DFT results

Crystal & Symmetry & System & Theory & Volume [Å³/atom] & experiment \\
\hline
AlB2-type ZrB2 & - & -0.5% biaxial strain in the (10-10) plane & optB86b-vdW & 10.2 & unstrained ZrB2 (P6/mmm): volume 10.18 Å³/atom (diffraction) \\
Tl & P6_3/mmc & - & PBE & 31.4 & volume 28.04 Å³/atom (5 K, diffraction) \\
Ta2WN3 & P-6 & - & MACE-MPA-0 (machine-learned potential) & 10.8 & - \\
ordered Hg0.5Mg0.5S & P3m1 & - & PBE+D4 & 24.1 & - \\
PbMg3Se4 & P-43m & - & PBEsol & 29.1 & - \\
Ba2GeO4 & I4/mmm & - & PBEsol & 14.8 & - \\
white tin (Sn) & - & at 6 GPa & r2SCAN & 25.2 & Sn (I41/amd) at ambient pressure: volume 27.06 Å³/atom (298 K, diffraction) \\
cubic ZrN & - & - & PBE & 12.0 & volume 11.99 Å³/atom (diffraction) \\
AlGa2NAs2 & I-4m2 & +1% biaxial strain in the (001) plane & PBE & 19.5 & - \\
ordered Na0.25Li1.75Se & P-43m & - & r2SCAN & 19.0 & - \\
AlGa2N3 & P-3m1 & - & PBE & 9.4 & - \\
Ge2SiC & P-4m2 & -3% uniaxial strain along [001] & PBEsol & 16.1 & - \\